Simulation summary

| crystal | symmetry | case | functional | V/N [Å³ per atom] | experimental value |
|---|---|---|---|---|---|
| AlSnCoRu | P4mm, no. 99 | +1% biaxial strain in the (001) plane | CHGNet 0.3.0 (machine-learned potential) | 15 | - |
| Co3RuSi4 | R3, no. 146 | +1% biaxial strain in the (0001) plane | PBE | 12 | - |
| wurtzite CuI | - | +3% uniaxial strain along [0001] | PET-OMat-S (machine-learned potential) | 28 | unstrained CuI (P63mc): volume 28.51 Å³/atom (diffraction) |
| Mo3WS8 | P-6m2, no. 187 | - | PET-OMAD-S+D3(BJ) (machine-learned potential) | 16 | - |